[DFT-PBE] PtNa2H4 (I4/mmm, no. 139): calculated E_g (direct) = 2.127 eV
[PET-MAD-S 1.6 (machine-learned potential)] Ga4Ni3Pt (R3, no. 146), biaxial ε_∥ = +0.5%, (0001) plane: strain-induced change in total energy = 0.439 meV per atom, avg. in-plane stress (+ = tension) = 1.065 GPa
[LAK] dihydrogen monoxide (H2O) (C2221, no. 20) (remark: doubtful: it includes the strain energy of another functional's geometry): energy relative to the I41/amd phase = 68.58 meV per atom
[DFT-PBEsol] AlScY2N4 (R3m, no. 160), R3m chemical order, 10% hetero-pairs: formation enthalpy = -1.65 eV per atom
[PET-OMat-S (machine-learned potential)] InKSe2 (I-42d, no. 122), biaxial ε_∥ = -1%, (001) plane: average volume per atom = 34.6 Å3/atom [experiment: unstrained InKSe2 (C2/c): volume = 31.17 Å³/atom (diffraction)]
[r2SCAN+rVV10] CdPbTe2 (Cm, no. 8): average first-shell bond length around the Te site = 3.069 Å
[DFT-PBEsol] KNa2Cl3 (Immm): formation enthalpy = -1.88 eV per atom
[DFT-PBEsol] SnSi5Ge5C (Pm), +2% uniaxial strain along [100], other dimensions held: mean density of states in a window of roughly ±0.4 eV centred on E_F = 0.124 states/eV per atom, strain-induced change in total energy = 3.406 meV per atom, applied uniaxial stress (σ > 0 for tension) = 2.673 GPa
[GLLB-SC] GaB5N3P3 (P-6m2, no. 187), under 2 GPa pressure: calculated bandgap energy = 0.86 eV
[BLYP] indium sesquioxide (In2O3) (Pbcn, no. 60): electron effective mass m* = 0.12 m₀ [experiment: In2O3 (Ia-3): electron mass = 0.3 m_e (density-of-states)]
[CHGNet 0.3.0 (machine-learned potential)] CaCu5-type Co5La (P6/mmm, no. 191): average volume per atom = 14.5 Å3/atom [experiment: volume = 14.96 Å³/atom (diffraction)]
[SevenNet-0+D3(BJ) (machine-learned potential)] NbTaNa2O6 (R3, no. 146): average volume per atom = 12.1 Å3/atom
[rSCAN] Ge3SiO8 (P2/m, no. 10): calculated E_g (direct) = 2.795 eV
[DFT (r2SCAN)] HfZrBa2O6 (Fm-3m, no. 225): average volume per atom = 14.7 Å3/atom
[PET-OMat-S (machine-learned potential)] hexagonal lanthanum oxysulphide, (11-20)-plane biaxial strain: +2.4%, cell clamped out of plane: lowest optical phonon frequency at Γ (imaginary shown as negative) = 89.04 cm-1
[CHGNet 0.3.0 (machine-learned potential)] cubic perovskite lead metastannate: average volume per atom = 14.1 Å3/atom [experiment: PbSnO3 (Fd-3m): volume = 15.39 Å³/atom (diffraction)]